First-principles data

crystal, space group, measured, theory, remark, result
emplectite (BiCuS2), -, "band gap 1.65 eV (approximate value), density 6.38 g/cm³ (emplectite, 298 K, specific gravity)", HSEsol, -, calculated least direct gap 1.57 eV; calculated band gap with spin-orbit coupling 1.16 eV; density 6.56 g/cm³; energy above competing phases -11 meV/atom
CsAuTeS2, C2/c, -, HSE06 hybrid DFT, -, calculated least direct gap 2.45 eV
monoclinic ScOs2O6, C2/m, -, r2SCAN meta-GGA, -, calculated least direct gap 0.05 eV
monoclinic ThTiCl8, C2, -, HSE06 hybrid DFT, -, calculated least direct gap 3.55 eV
rhombohedral Li2SmErTe4, R-3m, -, HSE06 hybrid DFT, 4f levels left out, calculated least direct gap 2.28 eV
orthorhombic Cs2AgBi, Cmcm, -, HSE06 hybrid DFT, -, calculated least direct gap 1.46 eV
Li2MgZnP2, R3m, -, HSE06 hybrid DFT, -, calculated least direct gap 2.51 eV; density 2.73 g/cm³; energy above competing phases 13 meV/atom
trigonal CsHgCl3, P3221, -, DFT (PBE), -, calculated least direct gap 2.32 eV
monoclinic LiMgF3, C2/m, -, PBE0, -, calculated least direct gap 9.84 eV; density 2.69 g/cm³; energy above competing phases 29 meV/atom
tetragonal yttrium oxide fluoride, -, YOF (R-3m): band gap 7.2 eV (powder), HSE06 hybrid DFT, -, calculated least direct gap 6.89 eV
vacancy-ordered double perovskite Rb2TeBr6, Fm-3m, -, HSE06 hybrid DFT, -, calculated least direct gap 2.76 eV
monoclinic Ca2LuNbO6, P21/c, -, HSE06 hybrid DFT, -, calculated least direct gap 5.01 eV
Si2IBr4, P-1, -, HSE06 hybrid DFT, -, calculated least direct gap 3.47 eV
monoclinic Cu2BI5, C2, -, HSE06 hybrid DFT, -, calculated least direct gap 3.27 eV
rhombohedral RbInO2, R-3m, -, HSE06 hybrid DFT, -, calculated least direct gap 3.89 eV
CsLaIrO6, P312, -, DFT (PBE), -, calculated least direct gap 0.09 eV
tetragonal Sr3GeO5, P4/ncc, -, HSE06 hybrid DFT, -, calculated least direct gap 4.59 eV; density 4.81 g/cm³; energy above competing phases 3 meV/atom
cubic lead(II) carbonate (PbCO3), P213, PbCO3 (Pnma): band gap 4.4 eV, HSE06 hybrid DFT, -, calculated least direct gap 4.95 eV
TlCoO3, Pnma, -, r2SCAN meta-GGA, -, calculated least direct gap 0.71 eV
K2NaGaP2, Ibam, -, HSE06 hybrid DFT, -, calculated least direct gap 2.20 eV
hexagonal gallium(III) iodate (Ga(IO3)3), P63, "optical gap 3.94 eV (at an unstated temperature, by optical measurement), band gap 3.94 eV (powder, optical measurement)", HSE06 hybrid DFT, -, calculated least direct gap 4.68 eV; calculated band gap with spin-orbit coupling 4.58 eV
monoclinic CsAuI3, C2/m, "CsAuI3 (I4/mmm): band gap 1.06 eV (powder, optical absorption edge)", HSEsol, -, calculated least direct gap 1.58 eV; density 5.51 g/cm³
rhombohedral carborundum (SiC), R3m, "SiC (3C, F-43m): smallest direct gap 6.0 eV (298 K)", DFT (PBE), -, calculated least direct gap 1.89 eV
tetragonal NaAgS, P4/nmm, -, HSE06 hybrid DFT, -, calculated least direct gap 1.30 eV